compound  symmetry  case  theory  volume per atom [Å^3/atom]  observed
Co3NiSi8  R-3m  -1% uniaxial strain along [1-100]  GFN1-xTB (tight binding)  13.9  -
In6SbAs2P3  No. 157  (0001) in-plane biaxial strain of +2%  r2SCAN  28.9  -
rock-salt cesium fluoride  -  (001) in-plane biaxial strain of +4.5%  PBEsol  28.2  unstrained CsF (Fm-3m): volume 27.11 Å³/atom (diffraction)
PZT 50/50 (Pb2ZrTiO6)  No. 99  (100) in-plane biaxial strain of -1.2%  PBEsol  13.2  -